1. PuGe₂ (space group No. 191): HISS (remark: not the ground state) volume per atom 22.2 A^3/atom; vs lab value: PuGe2 (I41/amd): volume = 19.36 Å³/atom (diffraction)
2. HgBi₂O₄ (space group No. 12): DFT-HSE06 Hg-site bond length averaged over the 6 nearest neighbours 2.831 Å
3. Mn₄NiGa₅ (space group No. 123): DFT-r2SCAN DOS within ~0.2 eV of E_F 0.475 states/eV per atom, spin polarisation near the Fermi level -2.15 %, maximum spin magnetic moment on a single atom 3.089 Bohr magnetons
4. SrSn3Ti4O12 (space group Amm2), at 16 GPa: MVS m_h* (harmonic average over directions) 0.536 m0
5. Cs3RbSe2 (space group I-42d): SevenNet-0+D3(BJ) (machine-learned potential) volume per atom 47.7 A^3/atom
6. Mo₄S₂Te₃Se₃ (space group No. 6): r2SCAN-L (remark: doubtful: it includes the strain energy of another functional's geometry) formation enthalpy -0.59 eV atom⁻¹
7. HfCrAl6 (space group P4/mmm): DFT-PBEsol DOS within ~0.2 eV of E_F 0.409 states/eV per atom, spin polarisation near the Fermi level 7.30 %, maximum spin magnetic moment on a single atom 1.811 Bohr magnetons, MAE (positive for easy axis) 0.039 meV per atom, MAE density (easy axis if positive) 0.402 MJ/m³, μ_orb of the most magnetic element -0.006 Bohr magnetons
8. Ba₂RuCoO₆ (space group No. 12), using the Sr₂RuCoO₆ cell parameters: DFT-HSE06 (remark: doubtful) computed energy gap 1.25 eV